Formula; Space group; System; Method; Remark; Result; experiment
H2CdGeO4; Pm; -; DFT-PBE; -; theoretical minimum direct band gap 1.574 eV; -
trigonal SnWS2Se2; No. 156; on the lattice of SnGeS2Se2; rVV10; -; "mean nearest-neighbour distance 2.609 Å; average of the 6 shortest interatomic distances from the W site 2.582 Å"; -
LuCuSn; P63mc; -1.6% biaxial strain in the (10-10) plane; DFT (r2SCAN); -; volume 20.0 A^3/atom; -
Li7Mg; P-6m2; +2.4% biaxial strain in the (0001) plane, other dimensions held; DFT (r2SCAN); -; density of states within about 0.2 eV of the Fermi energy 0.466 states/eV per atom; -
trigonal Mo3ReS5Se3; No. 156; +1.2% uniaxial strain along [11-20]; GFN1-xTB (tight binding); doubtful: it relaxed to a cell whose proportions differ from the given one's by over 8%; "density of states within about 0.4 eV of the Fermi energy 0.294 states/eV per atom; E_strain 0.774 meV per atom; uniaxial stress σ (positive in tension) 1.175 GPa"; -
GaAl2BN4; Pm; at 3 GPa; revPBE+D3(BJ); -; theoretical minimum direct band gap 3.312 eV; -
pyrite-type RuO2; -; -; DFT (LDA); -; volume 9.1 A^3/atom; RuO2 (P42/mnm): volume = 10.46 Å³/atom (diffraction)
orthorhombic Pb3F5I; No. 36; +2.4% shear strain between [010] and [100]; DFT (r2SCAN); -; "mean nearest-neighbour distance 2.489 Å; minimum first-shell coordination distance d_min of Pb 2.312 Å; longest Pb–X distance (X = first-shell neighbor) 2.994 Å"; -
monoclinic TaWMo2; No. 10; -2% biaxial strain in the (001) plane; DFT (r2SCAN); -; "longest Mo–X distance (X = first-shell neighbor) 2.834 Å; (001) out-of-plane strain 2.006 %"; -
ilmenite NaBiO3; -; -; DFT-PBEsol; doubtful; harmonic average of the effective mass of holes over crystal directions 4.772 m_e; -
WTe2; -; freestanding sheet, +4% uniaxial strain in its plane, at right angles to a shortest lattice vector; DFT-PBE; -; "a 3.431 Å; unit cell dimension b 6.564 Å; mean nearest-neighbour distance 2.754 Å; thickness excluding van der Waals radii 4.142 Å; minimum first-shell coordination distance d_min of Te 2.707 Å; longest Te–X distance (X = first-shell neighbor) 2.901 Å"; -
monoclinic CoCuTe3; No. 12; +1% biaxial strain in the (001) plane; rev-vdW-DF2; -; "a 6.775 Å; unit cell dimension b 3.916 Å; c 16.88 Å; density ρ 7.565 g/cm³; mean nearest-neighbour distance 2.588 Å; minimum first-shell coordination distance d_min of Co 2.367 Å"; -